DFT results

HSE06 gives MgYAu2Cd2 (P-3m1) a volume of 21.4 Å^3/atom. PBEsol gives Y3PdAg2 (P4/mmm, tetragonal) a volume of 22.2 Å^3/atom. Experiment gives BiFeO3 (R3c) a volume of 12.47 Å³/atom (295 K, diffraction). r2SCAN gives α-bismuth ferrite a volume of 12.4 Å^3/atom. PBEsol predicts that W2Al (I4/mcm) has a volume of 15.1 Å^3/atom. rev-vdW-DF2 predicts that FeNi3Al4 (P4/mmm, tetragonal) (ε_biax = +2.4% in the (100) plane) has a volume of 12.1 Å^3/atom. LDA predicts that Al7NP6 (I-4m2, tetragonal) has a volume of 18.2 Å^3/atom. PBEsol gives CaZrNb2B8 (Immm) a volume of 9.8 Å^3/atom. LDA gives ZnInAlSe2S2 (C2, monoclinic) a volume of 22.9 Å^3/atom. SevenNet-0 (machine-learned potential) gives NbAuAg (Cmme, orthorhombic) (remark: doubtful: it relaxed to a cell whose proportions differ from the given one's by over 8%) a volume of 18.4 Å^3/atom. PBEsol gives GeHf2Te3 (P-3m1, trigonal) a volume of 24.3 Å^3/atom. Experiment gives unstrained SrSnO3 (Pnma) a volume of 13.13 Å³/atom (diffraction). PBEsol gives strontium stannate (Cmcm, orthorhombic) (ε_[100] = -1.6%, uniaxial) a volume of 13.0 Å^3/atom. r2SCAN gives Sc2InGaN4 (Cmmm, orthorhombic) a volume of 11.3 Å^3/atom. AM05 gives NaAgGa2Te4 (I-4) a volume of 32.7 Å^3/atom. HSE06 predicts that SrAu2SiSSe3 (P1, triclinic) has a volume of 27.1 Å^3/atom. SevenNet-l3i5 (machine-learned potential) gives RuIr5 (Cmmm) (+3% biaxial strain in the (001) plane) a volume of 14.7 Å^3/atom. r2SCAN+SOC predicts that TiNb2Ru5Al2 (P4/mmm, tetragonal) has a volume of 14.6 Å^3/atom. GAM gives CaNiPt2Al2 (Cmmm, orthorhombic) a volume of 17.0 Å^3/atom. PET-MAD-S 1.6 (machine-learned potential) gives Nb3WCN2 (Imm2, orthorhombic) a volume of 11.9 Å^3/atom. r2SCAN gives K2Li2PtO4 (C2/m) (+1% uniaxial strain along [001]) a volume of 12.1 Å^3/atom. r2SCAN gives Ca3PdAs4 (Immm) a volume of 24.2 Å^3/atom. r2SCAN-L gives AlBNP (Pmm2, orthorhombic) (ε_biax = -3% in the (010) plane) a volume of 10.8 Å^3/atom. PBEsol gives Nb2RuCu (P4/mmm, tetragonal) a volume of 14.9 Å^3/atom. In experiments on Mg2Si (Fm-3m), the volume is 21.22 Å³/atom (diffraction). PBEsol predicts that magnesium silicide (P4/nmm, tetragonal) has a volume of 19.7 Å^3/atom. vdW-DF-cx gives ZrIBr2 (Ama2) a volume of 31.2 Å^3/atom. PBEsol predicts that LaZn2P2 (I4/mmm, tetragonal) has a volume of 18.0 Å^3/atom. HSE06 predicts that RbKNaF3 (Imm2) has a volume of 20.0 Å^3/atom. When HfSb2 (Pnnm) is measured, the volume is 24.00 Å³/atom (diffraction). PET-OMat-S (machine-learned potential) predicts that hafnium diantimonide (I4/mmm, tetragonal) has a volume of 23.0 Å^3/atom. PBEsol gives K2BaTa2O7 (I4/mmm, tetragonal) (under an applied pressure of 16 GPa) a volume of 13.0 Å^3/atom. HSE06 gives Ba2WO4 (I4/mmm, tetragonal) a volume of 15.4 Å^3/atom. WC gives LiAuH2 (R-3m) (-1.5% uniaxial strain along [0001]) a volume of 10.2 Å^3/atom. EAM (force field) gives TaMo7 (I4/mmm, tetragonal) a volume of 15.9 Å^3/atom. BEEF-vdW predicts that Sc8Zr2ZnHg (I4/mmm, tetragonal) has a volume of 23.0 Å^3/atom.